First-principles data

CuPtSrZn (R3m, No. 160); GGA-PBEsol; volume 20.9 A^3/atom
Al5As2P3 (R3m, No. 160), under biaxial strain of -1.2% in the (0001) plane; r2SCAN-L; volume 20.9 A^3/atom
rock-salt GaP (Fm-3m, No. 225); HISS; volume 16.5 A^3/atom [experimental value: GaP (F-43m): volume = 20.24 Å³/atom (diffraction)]
Bi3CuO6 (P2/m, No. 10); MACE-MPA-0 (machine-learned potential); volume 15.2 A^3/atom
CdRu2V (Fm-3m, No. 225), at p = 10 GPa; MS2; volume 14.0 A^3/atom
In2MgSe4 (I-4, No. 82); PET-MAD-S 1.6 (machine-learned potential); volume 28.8 A^3/atom
Ge4MnTi7 (C2/m, No. 12); HSE; volume 15.3 A^3/atom
CdPbSeTe (P3m1), at 3 GPa; r2SCAN+D3(BJ); volume 30.7 A^3/atom
As2Ga3InP2 (P3m1, No. 156), at p = 4 GPa; GFN1-xTB (tight binding); volume 22.4 A^3/atom
S6SeSn4Te (Cm, No. 8); DFT-LDA; volume 23.8 A^3/atom
trirutile Bi2MgO6, under biaxial strain of +1% in the (001) plane; AM05; volume 13.2 A^3/atom
AlGaInSc (Pmmm, No. 47); r²SCAN; volume 18.8 A^3/atom
AlCoCu (I4mm, No. 107); GGA-PBEsol; volume 11.5 A^3/atom
AlCa4Ga2 (R-3m, No. 166); BEEF-vdW; volume 28.6 A^3/atom
N2Y3 (R-3m, No. 166); rVV10; volume 18.8 A^3/atom
ZrSe3 (P21/m), -1.5% biaxial strain in the (001) plane; GFN1-xTB (tight binding); volume 21.6 A^3/atom [experimental value: unstrained ZrSe3 (P21/m): volume = 23.74 Å³/atom (diffraction)]
CaO6PbSnSr (Pc, No. 7); r2SCAN+rVV10; volume 13.4 A^3/atom
scheelite-type CaMoO4 (I41/a, No. 88), under biaxial strain of -1% in the (001) plane; SCAN; volume 12.7 A^3/atom [experimental value: unstrained CaMoO4 (I41/a): volume = 12.99 Å³/atom (298 K, diffraction)]
Ga3AlNSb3 (Pm); GGA-PBEsol; volume 22.9 A^3/atom
BiO6PbPt (P312, No. 149), under biaxial strain of -1.2% in the (0001) plane; HSE; volume 13.6 A^3/atom
Cu4Ni (I4/m, No. 87); mBEEF; volume 11.2 A^3/atom
As4FeMn (P2/m, No. 10); MACE-MPA-0 (machine-learned potential); volume 15.5 A^3/atom
Sc3InN4 (Pmmm), +2.4% biaxial strain in the (010) plane; r²SCAN; volume 12.2 A^3/atom
AlFeB2O6 (R-3); GGA-PBEsol (remark: not the ground state); volume 8.5 A^3/atom